Calculated properties

Task: estimate the DFT (PBEsol) result for a freestanding sheet of GeSb2Se2Te2.
Answer: calculated smallest direct gap 0.605 eV

Task: estimate the HSE06@PBE result for Ag5Cl3I2 [#71] (+2% (001) biaxial strain).
Answer: calculated smallest direct gap 1.822 eV

Task: estimate the MS2 result for SiGe [#156].
Answer: calculated smallest direct gap 1.031 eV

Q: What does HSE06@PBE give for SbAlO3 [#99] (under an applied pressure of 0.5 GPa)?
A: The calculated smallest direct gap is 2.971 eV.

Q: What does DFT (PBE) give for Mg4ZrN4 [#215] (+1.5% (001) biaxial strain)?
A: The calculated smallest direct gap is 2.632 eV.

Q: What does PBE0@PBE give for Mg3ZnTe4 [P-43m] (+2% biaxial strain in the (111) plane, other dimensions held)?
A: The calculated smallest direct gap is 3.063 eV.

Task: estimate the PBE0@PBE result for paraelectric lithium niobate (+0.5% (11-20) biaxial strain).
Answer: calculated smallest direct gap 5.168 eV
In the lab, unstrained LiNbO3 (R3c) shows a smallest direct gap of 4.12 eV (optical absorption).

Task: estimate the DFT (PBEsol) result for YSc6InN8 [#12] (under an applied pressure of 12 GPa).
Answer: calculated smallest direct gap 0.214 eV

Q: What does rVV10 give for Ga3AlO6 [#8] (under an applied pressure of 6 GPa)?
A: The calculated smallest direct gap is 2.957 eV.
When Al0.5Ga1.5O3 (alloy, monoclinic beta, C2/m) is measured, the band gap is 5.15 eV (film, XPS energy loss onset).

Q: What does rSCAN give for ε-iron monosilicide [#198]?
A: The calculated smallest direct gap is 0.315 eV.
When FeSi (P213) is measured, the smallest direct gap is 0.07 eV (cubic FeSi (B20), single crystal, 7 K, spectroscopic ellipsometry).

Q: What does HSE06 hybrid DFT give for GaSc3O6 [R3] (-0.5% biaxial strain in the (0001) plane)?
A: The calculated smallest direct gap is 6.307 eV.

Task: estimate the HSE06 hybrid DFT result for Sn2SSe3 [#156].
Answer: calculated smallest direct gap 1.464 eV